{"compound": "rhombohedral LaGaO3", "space_group": "R-3c, rhombohedral", "system": "at 15 GPa", "method": "MS2", "calculated band gap [eV]": 4.71, "measured": "LaGaO3 (Pnma) at ambient pressure: band gap 4.4 eV"}
{"compound": "tetragonal W3Cu2", "space_group": "I4/mmm, tetragonal", "method": "rVV10", "calculated band gap [eV]": 0.00}
{"compound": "PtSTe", "space_group": "F-43m", "method": "HSE06", "calculated band gap [eV]": 1.12}
{"compound": "rhombohedral AgAlS2", "space_group": "R-3m, rhombohedral", "system": "-3.6% uniaxial strain along [1-100]", "method": "HSE06", "calculated band gap [eV]": 2.50, "measured": "unstrained AgAlS2 (chalcopyrite, I-42d): band gap 3.13 eV"}